crystal; symmetry; case; functional; result; observed
HgPbSe2; P-4m2; -; HSE06 hybrid DFT; computed minimum direct band gap 1.321 eV; -
Mg4ZnSe5; R3m; -; HSE06 hybrid DFT; computed minimum direct band gap 3.016 eV; -
tetragonal magnesium indium sulfide; I-42m, No. 121; on the lattice of MgIn2Se4; DSH; computed minimum direct band gap 3.245 eV; -
trigonal scandium oxysulfide; P-3m1, No. 164; -1.5% uniaxial strain along [0001]; DSH; computed minimum direct band gap 4.422 eV; -
monoclinic Li2AlIrO4; P2/m, No. 10; +2% biaxial strain in the (100) plane, other dimensions held; DSH; computed minimum direct band gap 5.117 eV; -
Mg2NF; I41/amd; at 5 GPa; OFR2; computed minimum direct band gap 2.697 eV; -
orthorhombic GaAl3Sb3As; Pmm2, No. 25; -1.5% biaxial strain in the (100) plane; HSE06 hybrid DFT; "computed minimum direct band gap 1.151 eV; energy relative to the unstrained structure 5.013 meV/atom; avg. in-plane stress (+ = tension) -1.960 GPa"; -
Al2PSb; P3m1; +3% uniaxial strain along [11-20]; revPBE0; computed minimum direct band gap 1.411 eV; -
rhombohedral ordered Si0.5Ge0.5; R-3m, No. 166; +1.5% biaxial strain in the (0001) plane; B1WC; computed minimum direct band gap 0.998 eV; -
WOCl4; I4; +1% biaxial strain in the (001) plane, other dimensions held; SOGGA; computed minimum direct band gap 2.033 eV; -
monoclinic YPb2SbO6; C2/m, No. 12; -; HSE06 hybrid DFT; computed minimum direct band gap 3.497 eV; -
rhombohedral ordered Ba0.5Ca0.5S; R-3m, No. 166; -; DD-PBE0; computed minimum direct band gap 4.039 eV; -
tetragonal Rb5AuO2Te; P4/mmm, No. 123; on the lattice of K5AuO2Te; HSE06 hybrid DFT; computed minimum direct band gap 2.426 eV; -
rhombohedral NaAsSe2; R3m, No. 160; -; r2SCAN meta-GGA; computed minimum direct band gap 1.506 eV; NaAsSe2 (Pc): optical gap 1.87 eV (roughly, from a Tauc plot that assumes a direct gap, at room temperature, by diffuse reflectance, on a powder)
monoclinic ordered Cd0.25Hg0.75O; Pm, No. 6; -; BEEF-vdW; computed minimum direct band gap 1.020 eV; -
AgCd2GaTe4; I-42m; -; GW (G₀W₀@r2SCAN); computed minimum direct band gap 1.453 eV; -
rocksalt thallium chloride; Fm-3m, No. 225; -; DFT-LDA; computed minimum direct band gap 1.703 eV; TlCl (CsCl structure, Pm-3m): smallest direct gap 3.41 eV (4.2 K, X6+ to X6-)
hexagonal aluminum monosulfide; P63/mmc, No. 194; on the lattice of GaS; sX-LDA; computed minimum direct band gap 2.678 eV; -
zinc-blende CdS; F-43m; +2% biaxial strain in the (111) plane; HSE06 hybrid DFT; computed minimum direct band gap 1.907 eV; unstrained CdS (cubic, F-43m): band gap 2.41 eV
orthorhombic TiSi3C4; Amm2, No. 38; +1% biaxial strain in the (001) plane; r2SCAN meta-GGA; computed minimum direct band gap 2.031 eV; -
rhombohedral CaMgAsCl; R-3m, No. 166; at 6 GPa; rVV10; computed minimum direct band gap 2.565 eV; -
monoclinic Sr4CdSnP2As2; Pm, No. 6; -; HSE06 hybrid DFT; computed minimum direct band gap 1.179 eV; -
hexagonal diamond silicon; P63/mmc, No. 194; -0.5% uniaxial strain along [0001]; WC; computed minimum direct band gap 0.921 eV; unstrained Si (Fd-3m): smallest direct gap 3.43 eV (0 K, at zone centre)
rhombohedral In5Ga2P5As2; R3m, No. 160; at 1 GPa; GW (G₀W₀@PBE); computed minimum direct band gap 0.913 eV; -
orthorhombic Fr2CuAgTiS4; C222, No. 21; -; Hartree-Fock; computed minimum direct band gap 9.582 eV; -
rhombohedral AlB4P3As2; R3m, No. 160; at 6 GPa; HSE12; computed minimum direct band gap 2.607 eV; -
orthorhombic B5P4Sb; Imm2, No. 44; -; M06-SX; computed minimum direct band gap 1.308 eV; -
monoclinic K2CaSn2S4; C2/m, No. 12; -; HSE06 hybrid DFT; computed minimum direct band gap 1.671 eV; -
tetragonal Cs2MgSnTe4; I-42m, No. 121; -; TPSS; computed minimum direct band gap 1.507 eV; -
rhombohedral NaLi2BiBr6; R-3, No. 148; -; HSE06 hybrid DFT; "computed minimum direct band gap 4.357 eV; reciprocal of the direction-averaged inverse hole effective mass 2.400 mₑ"; -
monoclinic Al6P3SbAs2; Cm, No. 8; -; HSE06 hybrid DFT; "computed minimum direct band gap 1.821 eV; reciprocal of the direction-averaged inverse hole effective mass 0.345 mₑ"; -
LiBeAs; P63mc; -; HSE06 hybrid DFT; computed minimum direct band gap 2.492 eV; -